DFT results

Nb5Co2 (I4/mmm) by MACE-MPA-0 (machine-learned potential) (remark: without LO-TO splitting) → maximum zone-center phonon frequency (no LO-TO splitting) 237 1/cm
Ni6Ga2Zn (C2/m) by r²SCAN → mean bond length between the Zn site and its 10 nearest neighbours 2.483 Å
VAu5Ag2 (I4/mmm) by DFT-LDA → average DOS within approximately ±0.2 eV of the Fermi level 0.711 states/eV per atom, spin polarization near the Fermi level 51.68 %, largest on-site spin moment 2.048 μB, mL (most magnetic element) 0.094 μB
monoclinic ordered Mo0.75W0.25O3 (Cm, monoclinic) by SOGGA11 (remark: doubtful) → harmonic average of the effective mass of holes over crystal directions 1.944 m0
L12 TiPt3, uniaxial strain ∥ [110]: -1% by MEAM (force field) → energy difference ΔE with respect to the unstrained lattice 1.148 meV atom⁻¹, σ (uniaxial, tension positive) -2.441 GPa
orthorhombic Zr2N2Te (Immm, orthorhombic), biaxially strained by +3% in the (001) plane, cell otherwise fixed by HSE → theoretical direct band gap 1.111 eV, median energy of optical excitations 5.028 eV, energy difference ΔE with respect to the unstrained lattice 31.78 meV atom⁻¹, average in-plane normal stress (+ tensile, − compressive) 8.446 GPa
monoclinic Na2PbGe2Te4 (C2/m, monoclinic) by r²SCAN → harmonic average of the effective mass of holes over crystal directions 0.203 m0
tetragonal La2FeAlO6 (P4/mmm, tetragonal) by GGA-PBEsol (remark: doubtful) → formation energy from the elements -2.90 eV/atom
Sn4TeS7 (P3m1), +3% biaxial strain in the (0001) plane, other dimensions held by r2SCAN+rVV10 → CBM effective mass 0.48 m0
orthorhombic Li2MgCl4 (Cmmm, orthorhombic) by rSCAN → CBM effective mass 0.41 m0
tetragonal CS2 (P4_2/mnm, tetragonal) by MS2 → CBM effective mass 1.72 m0
trigonal PtAuSb2 (P-3m1, trigonal) by HSE → formation energy from the elements -0.32 eV/atom
monoclinic C6HI2N3O6 (C2, monoclinic) by r2SCAN+D3(BJ) (remark: doubtful) → CBM effective mass 3.68 m0
HfZr7C4N (R3m) by r²SCAN → bulk modulus B 164 GPa
D022-type Ni3Al by CHGNet 0.3.0 (machine-learned potential) → elastic tensor component C44 69.51 GPa, νH 0.394, longitudinal acoustic velocity (polycrystalline average) 5.571 km/s, isotropic aggregate VS 2.327 km/s, θD from the mean sound velocity 349.9 K; vs expt.: Ni3Al (Pm-3m): Debye temperature 391 K (calorimetric, specific heat); Ni3Al (cubic L12, Pm-3m): Poisson's ratio 0.305 (ceramic, 300 K)
Ni2In-type MnNiSi, at 6 GPa by GGA-PBEsol → unit cell dimension a 3.876 Å, c 4.979 Å, ρ_calc 7.268 g/cm^3, ⟨dNN⟩ 2.321 Å, shortest Ni–neighbor distance in the first coordination shell 2.238 Å, distance from Ni to its farthest first-shell neighbor 2.560 Å; vs expt.: MnNiSi (hexagonal Ni2In type, P63/mmc) at ambient pressure: a = 4.04, c = 5.38 Å (1273 K)
monoclinic Ba2CaMgCd2Sb2As2 (Cm, monoclinic) by r²SCAN → volume per atom 29.9 Å³ per atom
tetragonal TiAlTa2O8 (I-4, tetragonal) by HSE → theoretical VBM–CBM gap 1.89 eV
Y3Ni2ZnAl3 (P-62m) by GGA-PBEsol → volume per atom 18.3 Å³ per atom
tetragonal Au3PSe4 (I-42m, tetragonal) by PET-OMAD-S (machine-learned potential) → volume per atom 23.8 Å³ per atom
normal spinel Mg2SnO4 by LAK → volume per atom 11.4 Å³ per atom
tetragonal NbCo3Ge2 (P4/mmm, tetragonal) by MS2 → theoretical VBM–CBM gap 0.00 eV
antiperovskite Ba3SnO (Pm-3m, cubic), ε_biax = +1.5% in the (001) plane by SCAN+rVV10 → volume per atom 32.7 Å³ per atom; vs expt.: unstrained Ba3SnO (Pm-3m): volume 32.34 Å³/atom (diffraction)
hexagonal PuAl2 (P6/mmm, hexagonal) by rev-vdW-DF2 (remark: not the ground state; doubtful: it includes the strain energy of another functional's geometry) → formation energy from the elements -0.40 eV/atom; vs expt.: PuAl2 (Fd-3m): formation enthalpy -142.3 kJ/mol (solution calorimetry)
trigonal ordered Cd0.5Zn0.5Se (P3m1, trigonal), ε_biax = -1.2% in the (0001) plane by HSE → theoretical VBM–CBM gap 1.45 eV; vs expt.: unstrained Cd0.5Zn0.5Se (alloy, F-43m): band gap 2.1 eV (experimental value quoted from Adachi's 2009 compilation)
monoclinic TaNb2Mo8 (C2/m, monoclinic) by GGA-PBEsol → θD from the mean sound velocity 424.6 K
hexagonal LiAgC2 (P-6m2, hexagonal), ε_biax = -3% in the (0001) plane by HSE12 → theoretical direct band gap 3.600 eV, harmonic average of the effective mass of holes over crystal directions 1.136 m0
hexagonal Mn2Ge (P6_3/mmc, hexagonal), ferromagnetic order by BEEF-vdW → formation energy from the elements -0.06 eV/atom
hexagonal VPd3 (P6_3/mmc, hexagonal) by MVS → net magnetization 0.32 μ_B/atom
Ti4Ir2Co (R-3m) by r²SCAN → average DOS within approximately ±0.2 eV of the Fermi level 0.672 states/eV per atom, spin polarization near the Fermi level 33.55 %, largest on-site spin moment 1.452 μB
monoclinic ordered Ge0.125Si0.875 (Cm, monoclinic) by DFT-LDA → theoretical direct band gap 0.787 eV
tetragonal MnFe6Co (P4/mmm, tetragonal), under uniaxial strain of +1.5% in the [001] direction, other dimensions fixed by GGA-PBEsol → ⟨dNN⟩ 2.424 Å, shortest Co–neighbor distance in the first coordination shell 2.431 Å, distance from Co to its farthest first-shell neighbor 2.431 Å